Simulation summary

Al₂In₃P₄As in No. 44 was studied in DFT (r2SCAN), where its average volume per atom equals 23.9 Å3/atom.
Pt₃Co in No. 139 was studied in EAM (force field), where its bulk elastic modulus equals 286 GPa.
ZnPd in No. 59 was studied in SevenNet-l3i5 (machine-learned potential), where its bulk elastic modulus equals 111 GPa.
Within DFT (PBEsol), Mg2SnCdSe4 in C2/m is found to have a calculated smallest direct gap of 1.475 eV.
rhombohedral LaFeO3 in R-3c (+2% uniaxial strain along [11-20], other dimensions held) was studied in DFT (r2SCAN) (remark: doubtful: the cells may differ in a second way, such as a distortion that only some of them made, so their differences needn't come from the stated change), where its magnetization M equals 1.00 μB/atom. Measurements on unstrained LaFeO3 (orthorhombic perovskite, Pnma) find a saturation moment per atom of 0.0088 μB (single crystal, in a saturating field, weak ferromagnetic moment of canted antiferromagnet).
SnMgCl₆ in No. 149 was studied in hybrid DFT (HSE06), where its calculated smallest direct gap equals 3.163 eV.
Sn₂Pd₂Nd in No. 139 (-3% uniaxial deformation along [100]) was studied in DFT (PBEsol), where its magnetization M equals 0.73 μB/atom.
Within hybrid DFT (HSE06), Ag2ZnGa2S5 in Cm (-0.5% biaxial strain in the (001) plane) is found to have a calculated energy band gap of 1.71 eV.
Within DFT (r2SCAN), MoN in Pm-3m is found to have an average DOS within approximately ±0.2 eV of the Fermi level of 0.361 states/eV per atom, a G_VRH of 204.9 GPa, a polycrystalline Young's modulus (Hill) of 510.1 GPa, an E − E(P63/mmc) of 51.53 meV/atom, a Voigt-Reuss-Hill Poisson ratio ν_VRH of 0.245 and a speed of sound (longitudinal, polycrystalline) of 8.730 km s⁻¹. When MoN (P63mc) is measured, the shear modulus is 190 GPa (ultrasonic sound velocities).
Within rVV10, FeF₄ in No. 121 (remark: doubtful: two programs disagree under rVV10) is found to have an average volume per atom of 13.3 Å3/atom.
Within DFT (PBEsol), RuW₆Ta in No. 123 is found to have an elastic tensor component C33 of 470.3 GPa, an elastic tensor component C44 of 133.7 GPa, a Voigt-Reuss-Hill Poisson ratio ν_VRH of 0.315, a speed of sound (longitudinal, polycrystalline) of 5.104 km s⁻¹, a polycrystalline shear wave velocity of 2.653 km s⁻¹ and a θD from elastic constants of 353.4 K.
Bi₂Se in No. 164 was studied in DFT (LDA) (remark: doubtful: it includes the strain energy of another functional's geometry), where its formation energy equals -0.18 eV atom⁻¹.
Within r²SCAN+rVV10, Co5WSi4 in P4/mmm is found to have a magnetization M of 0.42 μB/atom.
Pb₄CdZnSr₄O₂S₁₂ in No. 81 was studied in DFT (LDA), where its CBM effective mass equals 0.17 m₀.
Within rev-vdW-DF2, TiSn₂S₆ in No. 162 is found to have an average volume per atom of 21.9 Å3/atom.
Within PBEsol+DMFT, ReV in No. 11 is found to have a long-time d-shell moment in the paramagnet (maximum over sites) of 0.114 μB, a maximum short-time (τ = 0) d-shell moment of 1.804 μB and a quasi-particle mass in units of the bare band mass of 1.138.
Within DFT (PBEsol), Nb₂Li₃S₁₁ in No. 15 is found to have a bulk elastic modulus of 12 GPa.
Cd₂SrBa in No. 160 was studied in DFT (PBEsol), where its lowest optical-branch frequency at the BZ center (negative for an imaginary mode) equals 64.13 cm⁻¹.
CuGdSTe in No. 166 was studied in DFT (r2SCAN), where its magnetization M equals 1.75 μB/atom.
Within DFT (LDA), MnCo5Sb in P4/mmm is found to have a magnetization M of 0.05 μB/atom.
Within DFT (PBEsol), Pd6CuIn2 in C2/m is found to have an average DOS within approximately ±0.2 eV of the Fermi level of 0.403 states/eV per atom.
C8O4Te2 in Pnnm (+2% biaxial strain in the (001) plane) was studied in HSE06+D3, where its average volume per atom equals 17.5 Å3/atom.
Within PET-OMAD-S (machine-learned potential), NbZr₂Hf₃N₆ in No. 156 is found to have a bulk elastic modulus of 248 GPa.
Within rVV10, In2Te3 in P3m1 is found to have an average volume per atom of 38.7 Å3/atom. In experiments on In2Te3 (F-43m), the volume is 35.18 Å³/atom (diffraction).
Ta₂C₃ in No. 63 was studied in DFT (r2SCAN), where its average volume per atom equals 10.2 Å3/atom.
SnLa₂BaO₆ in No. 148 was studied in DFT (r2SCAN), where its direction-averaged hole mass mh (harmonic mean) equals 1.143 m₀.
Bi₂NiSc in No. 129 (under 1 GPa) was studied in mBEEF, where its average DOS within approximately ±0.2 eV of the Fermi level equals 0.570 states/eV per atom.
Within HSE06+D3, S in No. 14 (-1.2% uniaxial deformation along [001]) is found to have a calculated smallest direct gap of 3.602 eV, a strain energy Es of 0.139 meV/atom and a stress along the uniaxial loading direction (positive for tension) of -0.079 GPa.
HfCu₂Cs₂Se₄ in No. 5 was studied in MACE-MPA-0+D3(BJ) (machine-learned potential), where its average volume per atom equals 28.2 Å3/atom.
CsCl-type CoTi was studied in DFT (PBEsol), where its magnetization M equals 0.37 μB/atom.
Within SevenNet-l3i5 (machine-learned potential), ScSeS in P-1 is found to have an average volume per atom of 22.1 Å3/atom.
CuAuK₂Se₂ in No. 12 ((010)-plane biaxial strain: +1.5%) was studied in DFT (PBEsol), where its strain energy Es equals 2.188 meV/atom and its ⟨σ∥⟩ (tension positive) equals 0.793 GPa.